Simulation summary

formula, symmetry, case, method, mean atomic volume [Å^3/atom], lab value
AuGeBi, No. 156, -, optB86b-vdW, 23.8, -
ordered In0.6Ga0.4P0.8As0.2, No. 44, -, SevenNet-0 (machine-learned potential), 24.6, -
ordered Ca3Mg1.5Cd0.5Al, No. 107, -, r²SCAN+SOC, 28.6, -
C2HgN2S2, No. 14, -, PET-MAD-S 1.6+D3(BJ) (machine-learned potential), 19.1, C2HgN2S2 (C2/m): volume 20.12 Å³/atom (diffraction)
ordered In0.4Ga0.6As0.8Sb0.2, No. 160, ε_biax = +2% in the (0001) plane, HSE06 hybrid DFT, 27.2, -
MnOsSi4 (manganese osmium silicide), No. 123, -, r2SCAN meta-GGA, 13.7, -
ordered In0.25Ga0.75P0.5As0.5, No. 156, at 1 GPa, DFT (PBEsol), 22.4, -
intermetallic W2Ni, No. 65, -, MACE-MPA-0 (machine-learned potential), 14.3, -